{"formula": "BaPd2P", "sg": "I41/amd", "case": "Zn substituting for Pd, 1 in 16", "xc": "r2SCAN", "average DOS within approximately ±0.4 eV of the Fermi level [states/eV per atom]": 0.278}
{"formula": "AuTe2Br", "sg": "P1, no. 1", "xc": "r2SCAN+D3(BJ)", "average volume per atom [A^3/atom]": 29.9}
{"formula": "Ga7P6As", "sg": "Cm, no. 8", "case": "point defect Sb_{P} (site 1 of 6), on 1 of 12 sublattice sites", "xc": "r2SCAN", "substitutional energy [eV]": 1.01}
{"formula": "Sc2AsSb", "sg": "P6_3/mmc, no. 194", "case": "point defect Sn_{Sb}, on 1 of 8 sublattice sites", "xc": "PBEsol", "average DOS within approximately ±0.4 eV of the Fermi level [states/eV per atom]": 0.362}
{"formula": "Ti7Bi", "sg": "I4/mmm, no. 139", "case": "neutral point defect V_{Ti} (next to 2 Bi and 10 Ti), 32-site supercell, μ_Bi at the Bi-rich limit", "xc": "PET-OMAD-S (machine-learned potential)", "defect formation energy [eV]": 1.39}
{"formula": "KHO", "sg": "P2_1/c, no. 14", "xc": "HSE06", "b [angstrom]": 3.957, "lab value": "b = 3.945 Å (77 K, neutron powder diffraction, on the paper's own axes)"}
{"formula": "La8Rh5Ag", "sg": "I-4, no. 82", "case": "point defect Ir_{Rh} (site 2 of 2), on 1 of 10 sublattice sites", "xc": "LDA", "average DOS within approximately ±0.4 eV of the Fermi level [states/eV per atom]": 0.645}
{"formula": "Ba2MgH6(111) surface", "sg": "Fm-3m, no. 225", "case": "slab thickness = 4.6 Å", "xc": "HSE06", "surface formation energy [J m-2]": 0.27}
{"formula": "Cs3NaLa2Ru2O12", "sg": "P-4m2, no. 115", "xc": "N12", "average DOS within approximately ±0.4 eV of the Fermi level [states/eV per atom]": 0.549, "energy of mixing ΔE_mix (reference states: Cs2LaRuO6 and Na2LaRuO6, both in space group Fm-3m) [meV/atom]": 1.136}
{"formula": "NpH3", "sg": "P-3m1, no. 164", "xc": "PBEsol", "lattice parameter a [angstrom]": 3.612, "c [angstrom]": 6.497}
{"formula": "MnSnS4", "sg": "P2/m", "case": "sheet, 3 layers", "xc": "r2SCAN+rVV10", "WF [eV]": 6.23}
{"formula": "W2S3Te", "sg": "Cm, no. 8", "case": "nanosheet, thickness 1 layer", "xc": "rVV10", "remark": "doubtful", "electron affinity (EA) [eV]": 4.43}